Computed values

Q: What does LAK ΔSCF on r2SCAN geometries give for a Zn atom (neighbours O at 1.93, 1.98, 2.06 and 2.13 Å; nearest metal Zn at 2.80 Å; 3.3 Å from the defect) at interstitial H (charge +1; as a hydroxyl; nearest metals In at 2.5 Å, Zn at 2.6 Å, Zn at 2.8 Å, Ga at 2.9 Å and Zn at 3.2 Å) in low-density amorphous InGaZnO4 (5.53 g/cm³) (remark: not checked against measurements; a learned potential made the glass; without the cell's charged background, about 0.2 eV higher per unit of positive charge)?
A: The Zn 2p BE shift vs. mean Zn BE of the defect-free film is 0.67 eV.

Task: estimate the PW6B95-D3(BJ)//ωB97X-D3(BJ) result for the reactant complex of the gas-phase addition WO2Cl2 + H2O → WO(OH)2Cl2 (singlet) (remark: not checked against measurements).
Answer: enthalpy relative to the separated reactants at 298 K -37.3 kJ mol⁻¹

Task: estimate the PBEsol result for Al randomly substituted for Ta in hexagonal tantalum(III) nitride (TaN) [P-6m2] (5.9 per 100 lattice sites, or 12% of the Ta sites).
Answer: crystallographic density D_x 14.0 g cm⁻³ and volume change relative to the perfect crystal with the same number of lattice sites (uncertainty at least 0.5 percentage points) -1.1 %

Task: estimate the HSE06-D3(BJ)//r2SCAN+rVV10 result for the etch step (*Si)Ge(OH)3 → *Si(OH) + Ge(OH)2(g) (Ge(OH)2 leaving) on Si(111) terminated with one H per outermost Si atom (1.15 nm² cell) (remark: not checked against measurements).
Answer: surface reaction energy before product desorption 0.14 eV

Task: estimate the r2SCAN+rVV10 result for a free-standing (111) film of 5 cation layers cut from polar orthorhombic (Pca21) Hf0.5Zr0.5O2 (polar axis c, Hf and Zr in alternate planes, with 1 NH3 taken up on each face per 45 Å² cell) (remark: not checked against measurements).
Answer: parent bulk phase energy with the monoclinic (P21/c) bulk set to zero 38.7 meV per cation

Q: What does rev-vdW-DF2//r2SCAN+rVV10 give for (dimethylamino)trimethylsilane adsorbed on β-Si3N4(0001) with 6.0 OH and 6.0 NH per nm² (1.50 nm² cell) (remark: not checked against measurements; the slab has a lower form)?
A: The molecular adsorption energy (negative if bound) is -0.92 eV.

Task: estimate the optB88-vdW//r2SCAN+rVV10 result for the reaction O-[C4H12NSi]* + Ta(NMe2)5 → O-Ta(NMe2)4* + [C4H12NSi]NMe2 (Ta(NMe2)5 = pentakis(dimethylamido)tantalum) at a full inhibitor layer of bis(dimethylamino)dimethylsilane (bound by SiMe2(NMe2)2 + H* → SiC4H12N* + C2H7N; 2.1 per nm²), less one molecule per cell, on a-SiO2 (4.1 OH/nm²) (1.45 nm² cell) (remark: not checked against measurements; from a constrained structure, not a true saddle; one patch of a glass that a learned potential made; the reference layer relaxed to a lower form; the slab has a lower form).
Answer: apparent barrier (transition state vs. separated reactants) 0.65 eV and surface reaction barrier starting from the adsorbed state 1.86 eV

Q: What does r2SCAN give for ScNiGe [Pnma] (axes b < a < c)?
A: The lattice parameter along the a axis is 6.466 Å, the length of lattice vector b is 4.064 Å and the lattice parameter c is 7.032 Å.
In the lab, it shows a = 6.456 Å (Guinier powder X-ray diffraction, on the paper's own axes).